- cubic Na₃AuO in #221: PBE Poisson's ratio (Hill) 0.234, longitudinal sound velocity vl (polycrystalline) 3.505 km s⁻¹, transverse elastic wave velocity in the polycrystal 2.066 km s⁻¹, elastic Debye temperature θD 252.3 K
- rock-salt TiN in Fm-3m, +3% biaxial strain in the (110) plane, other dimensions held: r²SCAN N(E) within ~0.2 eV of EF 0.447 states/eV per atom, mean Fermi velocity ⟨vF⟩ 6.743 10⁵ m/s, elastic strain energy 34.77 meV atom⁻¹, mean in-plane normal stress in the tension-positive convention 18.56 GPa
- monoclinic CoAu₂Ag in #12: EAM (force field) (remark: without LO-TO splitting) top zone-centre optical mode 193 1/cm
- rock-salt HfC in Fm-3m, -1% biaxial strain in the (001) plane: PET-OMat-S (machine-learned potential) V/N 12.3 Å³/atom
- trigonal LaYGa₂O₆ in #164: SevenNet-0 (machine-learned potential) elastic constant C44 88.58 GPa, Poisson's ratio (Hill) 0.349, longitudinal sound velocity vl (polycrystalline) 6.230 km s⁻¹, transverse elastic wave velocity in the polycrystal 3.000 km s⁻¹, elastic Debye temperature θD 420.8 K
- rhombohedral SnPbSTe in #160: MACE-MPA-0 (machine-learned potential) lowest zone-center optical phonon frequency (negative if imaginary) 42.91 1/cm
- hexagonal MoZrN₂ in #187, lattice parameters set to HfZrN₂ values: WC N(E) within ~0.2 eV of EF 0.722 states/eV per atom, mean Fermi velocity ⟨vF⟩ 3.079 10⁵ m/s
- monoclinic SiGe₃O₈ in #5: PBE hole eff. mass (directional harmonic avg.) 2.940 m₀
- trigonal HfMoN₂ in #164: MACE-MPA-0 (machine-learned potential) isotropic shear modulus μ (Hill approximation) 115.9 GPa, Hill-averaged Young's modulus 302.8 GPa, elastic constant C11 364.2 GPa, elastic constant C12 153.8 GPa, elastic constant C13 211.1 GPa, elastic constant C33 526.0 GPa
- cubic CeO in #225, biaxially strained by -0.5% in the (111) plane: PBEsol (remark: without LO-TO splitting) top zone-centre optical mode 381 1/cm
- tetragonal Li₄Fe₄As₃Bi in #99, -2.4% axial strain in the [001] direction: PBEsol lattice constant a 5.431 Å, unit-cell parameter c 6.071 Å, D_calc 6.352 g cm⁻³, average nearest-neighbor distance 2.460 Å, shortest Bi–X distance (X in the first shell) 2.564 Å, maximum first-shell bond length around bismuth 2.749 Å
- Cd8S4Se3Te in Pm, +2% uniaxial strain along [001], other dimensions held: PBE (remark: doubtful: the gap is so narrow that the bands may be crossed or inverted) calculated smallest valence-to-conduction band gap at the same k-point 0.092 eV
- rhombohedral Cd₅Sn in #155, biaxially strained by +2% in the (0001) plane: revPBE N(E) within ~0.2 eV of EF 0.459 states/eV per atom, mean in-plane normal stress in the tension-positive convention 1.040 GPa
- rhombohedral Sn₃Si₇ in #160, biaxially strained by -3% in the (0001) plane: PET-OMAD-S (machine-learned potential) V/N 23.0 Å³/atom
- wurtzite InAs in #186, biaxially strained by +0.5% in the (0001) plane: GFN1-xTB (tight binding) (remark: without LO-TO splitting) top zone-centre optical mode 231 1/cm [expt.: InAs (P63mc): highest zone-centre phonon = 217.2 cm⁻¹ (nanostructure, 78 K, Raman scattering)]
- sinoite (Si₂N₂O), biaxially strained by +1.5% in the (010) plane: PBE+D3(BJ) hole eff. mass (directional harmonic avg.) 2.491 m₀, elastic strain energy 5.227 meV atom⁻¹, mean in-plane normal stress in the tension-positive convention 4.643 GPa
- GaAlNSb in P3m1: r²SCAN formation energy 0.03 eV/atom
- monoclinic Sn₂CSi₅ in #8: PBE average nearest-neighbor distance at the 4-coordinate C site 2.080 Å
- WAlN in P4/nmm, on the lattice of TaAlN: optB88-vdW calculated bandgap energy 0.00 eV
- orthorhombic AgCuAs₂S₂ in #31, -1% axial strain in the [100] direction: PBEsol N(E) within ~0.4 eV of EF 0.089 states/eV per atom, elastic strain energy 0.376 meV atom⁻¹, longitudinal stress in uniaxial tension (+) or compression (−) -0.559 GPa
- tetragonal SrZrO3 in I4/mcm: rigid-ion Morse (force field) V/N 14.1 Å³/atom [expt.: SrZrO3 (Pnma): volume = 13.79 Å³/atom (diffraction)]
- monoclinic AgPt₃Au₂ in #5, biaxially strained by +0.8% in the (001) plane: EAM (force field) elastic strain energy 1.570 meV atom⁻¹, mean in-plane normal stress in the tension-positive convention 1.967 GPa
- orthorhombic BiSbSe₃ in #62, -1% axial strain in the [010] direction: HSE06@PBE calculated bandgap energy 1.15 eV
- GaS, 2D sheet, +1.2% in-plane biaxial strain: PBE average nearest-neighbor distance 2.384 Å, thickness between the outermost atoms 4.629 Å, shortest S–X distance (X in the first shell) 2.384 Å, maximum first-shell bond length around sulfur 2.384 Å